Simulation summary

Experimentally, CuScS2 (P3m1) has a band gap of 2.05 eV (powder, diffuse reflection spectroscopy).
Task: estimate the HSE06 result for CuScS₂ (R3̄m).
Answer: computed energy gap 2.40 eV

Q: What does r2SCAN give for Rh₃Pu (Pm3̄m) (biaxially strained by +2% in the (110) plane)?
A: The N(E) within ~0.2 eV of EF is 2.598 states/eV per atom, the ⟨vF⟩ is 1.635 10⁵ m/s, the E(ε) − E(0) is 12.64 meV/atom and the average in-plane stress (σxx + σyy)/2 (tensile > 0) is 6.279 GPa.

Experimentally, Sr2SiS4 (monoclinic, P21/m) has a density of 3.18 g/cm³ (direct density measurement).
Task: estimate the r2SCAN result for Sr₂SiS₄ (Ama2).
Answer: lattice constant a 9.779 Å, lattice constant b 10.21 Å, c 7.121 Å, crystallographic density Dx 3.098 g/cm3 and avg. NN distance rNN 2.346 Å

Task: estimate the r2SCAN result for Nb₂ScO₆ (P2₁).
Answer: heat of formation -3.18 eV/atom

Q: What does SevenNet-l3i5 (machine-learned potential) give for CdSr₂O₃ (I4/mmm)?
A: The bulk modulus is 85 GPa.

Q: What does SevenNet-l3i5 (machine-learned potential) give for ordered NbPd₂In₀.₅Ga₀.₅ (Pmmm)?
A: The heat of formation is -0.34 eV/atom.

Task: estimate the EAM (force field) result for AlCu₃Ag₃ (R3m).
Answer: G_Hill 34.64 GPa, modulus of elasticity (Hill average) 94.32 GPa, single-crystal elastic constant C11 175.3 GPa, single-crystal elastic constant C12 89.14 GPa, single-crystal elastic constant C13 79.46 GPa and single-crystal elastic constant C33 173.7 GPa

Q: What does SevenNet-l3i5 (machine-learned potential) give for SnGeSi4 (P-3m1)?
A: The volume per atom is 23.3 Å³ per atom.

Q: What does PBEsol give for CaCePd2As2 (Pmma) (-2.4% uniaxial strain along [001])?
A: The net magnetic moment μ is 0.04 Bohr magnetons per atom.

Q: What does PBEsol give for FeMn5 (P4/mmm) (remark: doubtful)?
A: The volume per atom is 10.5 Å³ per atom.

Q: What does r2SCAN give for AlRuCrHf (F4̄3m) (biaxially strained by +1.6% in the (111) plane)?
A: The net magnetic moment μ is 0.75 Bohr magnetons per atom.

Task: estimate the r²SCAN+rVV10 result for ordered La₂Ni₃AuSi₀.₅Ge₃.₅ (I4̄2m) (+2% biaxial (001) strain at constant perpendicular cell length).
Answer: N(E) within ~0.4 eV of EF 0.547 states/eV per atom, E(ε) − E(0) 10.82 meV/atom and average in-plane stress (σxx + σyy)/2 (tensile > 0) 4.778 GPa

Task: estimate the MGGAC result for β-PbO (Pbcm) (+3.6% biaxial strain in the (100) plane).
Answer: CBM effective mass 0.35 m₀

Task: estimate the r2SCAN result for C₁₂H₃₆Cl₁₂O₆S₆Tc₃ (P1̄) (at p = 3 GPa) (remark: doubtful).
Answer: hole conductivity effective mass (directional harmonic mean) 4.556 m₀

Task: estimate the WC result for CrRbSe₂ (R3̄m) (remark: without LO-TO splitting).
Answer: maximum zone-center phonon frequency (no LO-TO splitting) 255 cm⁻¹

Q: What does PBEsol give for ZrTaCa₂O₆ (R3)?
A: The N(E) within ~0.2 eV of EF is 0.292 states/eV per atom, the G_Hill is 66.04 GPa, the modulus of elasticity (Hill average) is 174.5 GPa, the single-crystal elastic constant C11 is 285.1 GPa, the single-crystal elastic constant C12 is 138.6 GPa and the single-crystal elastic constant C13 is 129.3 GPa.